Task: estimate the PBE result for orthorhombic scandium tantalate in #65 (remark: without LO-TO splitting).
Answer: highest Γ-point phonon frequency 791 cm-1

Task: estimate the PBE result for matlockite-type SrFBr ([110] axis strained uniaxially by -1%) (remark: without LO-TO splitting).
Answer: highest Γ-point phonon frequency 280 cm-1

Task: estimate the MACE-MPA-0 (machine-learned potential) result for Ni3Pd in R-3m (remark: without LO-TO splitting).
Answer: highest Γ-point phonon frequency 272 cm-1

Task: estimate the SevenNet-0 (machine-learned potential) result for tetragonal Cd2SeS in #115 ((001) plane strained biaxially by +1.5%, remaining dimensions unchanged) (remark: without LO-TO splitting).
Answer: highest Γ-point phonon frequency 219 cm-1

Task: estimate the PBEsol result for In4AsSb3 in P-43m (remark: without LO-TO splitting).
Answer: highest Γ-point phonon frequency 191 cm-1

Q: What does PBE give for cubic CoNiAl2 in #225 (remark: without LO-TO splitting)?
A: The highest Γ-point phonon frequency is 339 cm-1.

Q: What does MACE-MPA-0 (machine-learned potential) give for epsilon-iron monosilicide (P = 2 GPa) (remark: without LO-TO splitting)?
A: The highest Γ-point phonon frequency is 393 cm-1.
In the lab, FeSi (cubic B20, P213) at ambient pressure shows a highest zone-centre phonon of 436 cm⁻¹ (Raman scattering).

Task: estimate the PBE result for rock-salt zirconium nitride in #225 (remark: without LO-TO splitting).
Answer: highest Γ-point phonon frequency 478 cm-1